With DFT (PBE), we obtain for a substitutional In impurity at the Zn site in rhombohedral MgZnSe2 (R-3m) (1 in 7) a cell length a of 3.878 angstrom, a c of 19.01 angstrom, a ⟨d⟩ from the doped site to its 6 NNs of 2.797 angstrom and a change in average atomic volume of 2.270 %.
Calculations on trigonal In3As2Sb (P3m1) with DFT (PBEsol) yield a cell length a of 4.411 angstrom and a c of 10.81 angstrom.
With DFT (r2SCAN), we obtain for Na substituting for Zr (site 2 of 2) in Zr3Ta2C5 (C2/m) (1 in 9) a cell length a of 5.621 angstrom, a lattice constant b of 3.246 angstrom, a c of 13.52 angstrom, a ⟨d⟩ from the doped site to its 6 NNs of 2.422 angstrom and a change in average atomic volume of 0.139 %.
With DFT (PBE), we obtain for a substitutional O impurity at the N site (next to 5 Ti and 1 Zr) in orthorhombic ZrTi3N4 (Cmmm) (1 in 16) a cell length a of 6.151 angstrom, a lattice constant b of 8.686 angstrom, a c of 3.081 angstrom, a ⟨d⟩ from the doped site to its 6 NNs of 2.270 angstrom and a change in average atomic volume of 0.308 %.
Calculations on BaRh2AsP (I4mm) with DFT (PBEsol) yield a cell length a of 3.974 angstrom, a c of 12.75 angstrom, a mass density of 7.410 g cm⁻³, a mean nearest-neighbor separation of 2.560 angstrom and a minimum interatomic distance of 2.327 angstrom.
With DFT (PBEsol), we obtain for monoclinic HfNb3Ti2C6 (C2/m) a cell length a of 13.65 angstrom, a lattice constant b of 3.133 angstrom, a c of 6.269 angstrom, a mass density of 7.957 g cm⁻³, a mean nearest-neighbor separation of 2.177 angstrom and a β (conventional cell) of 103.3 deg.
With DFT (PBEsol), we obtain for a substitutional N impurity at the O site (site 2 of 3) in monoclinic GeSi2O6 (C2) (4.17% N) a cell length a of 8.709 angstrom, a lattice constant b of 4.923 angstrom, a c of 5.511 angstrom, a ⟨d⟩ from the doped site to its 2 NNs of 1.768 angstrom and a change in average atomic volume of 0.327 %.
With DFT (PBEsol), we obtain for a substitutional C impurity at the B site (site 1 of 4) in monoclinic Fe3NiB4 (Pm) (6.25% C) a cell length a of 3.949 angstrom, a lattice constant b of 2.926 angstrom, a c of 5.317 angstrom, a ⟨d⟩ from the doped site to its 2 NNs of 1.724 angstrom and a change in average atomic volume of -0.383 %.
With DFT (PBE), we obtain for Hf2ZrMoO8 (Amm2) a cell length a of 3.570 angstrom, a lattice constant b of 7.165 angstrom and a c of 10.28 angstrom.
Calculations on Al substituting for In (site 3 of 4) in In2SeS (P3m1) (1 in 16) with PBE+D3(BJ) yield a cell length a of 3.938 angstrom, a c of 16.33 angstrom, a ⟨d⟩ from the doped site to its 4 NNs of 2.506 angstrom and a change in average atomic volume of -1.112 %.
With DFT (PBE), we obtain for LaNi2P2 (I4/mmm) a cell length a of 4.010 angstrom, a c of 9.682 angstrom, a mass density of 6.790 g cm⁻³, a mean nearest-neighbor separation of 2.470 angstrom and a minimum interatomic distance of 2.311 angstrom. When it is measured, a = 4.007, c = 9.632 Å (diffraction).
With DFT (r2SCAN), we obtain for a substitutional Au impurity at the Rh site in tetragonal YRh2Si2 (I4/mmm) (1 in 10) a cell length a of 4.051 angstrom, a c of 9.994 angstrom, a ⟨d⟩ from the doped site to its 4 NNs of 2.507 angstrom and a change in average atomic volume of 0.875 %.